According to r²SCAN, Mg2Mn12P7 (P-6, no. 174) has a cell volume per atom of 13.3 A^3/atom. At the r²SCAN level, Fr2RbInF6 (Fm-3m, no. 225) shows a cell volume per atom of 21.6 A^3/atom. According to r²SCAN+rVV10, tin(II) sulfide (SnS) (P4/m, no. 83) has a cell volume per atom of 29.3 A^3/atom. As measured, SnS (Pnma) has a volume of 24.31 Å³/atom (diffraction). According to r²SCAN, Au2AgGe (P4/mmm, no. 123) has a cell volume per atom of 17.8 A^3/atom.